DFT results

compound, symmetry, system, experiment, theory, calculated largest eigenvalue gap in the neighborhood of the Fermi level [eV], calculated electronic gap between occupied and empty levels [eV]
Sn2GeSe6, -, "neutral antisite tin on the selenium sublattice (next to 1 Ge and 2 Sn) in a sheet, periodic cell with 27 atoms", -, HSEsol, 0.771, 0.407
SnAl4O8, C2/m, -, -, DFT-PBE, 3.624, 3.624
NiPtHf2Ge2, P-4m2, "neutral antisite nickel on the platinum sublattice, periodic cell with 24 atoms", -, TPSS, 0.202, 0.202
Al3P2As, Imm2, -, -, BLYP, 1.702, 1.702
ordered ZnS0.4Se0.4Te0.2, Imm2, "phosphorus incorporated on the selenium sublattice (site 2 of 2), 1 out of 6", -, r²SCAN+rVV10+SOC, 1.644, 0.000
rock-salt PbTe, -, -, "band gap = 0.19 eV (rock salt, 4 K, earlier experiment)", HSE06@PBE, 1.001, 1.001
SnGeSe2, Pmn21, "I substituting for Se (next to 3 Sn), 1 in 16", -, DFT-r2SCAN, 0.505, 0.000
ordered Sn0.5GeSi1.5N4, C2, "neutral antisite silicon on the germanium sublattice, periodic cell with 28 atoms", -, DFT-PBE, 2.428, 2.428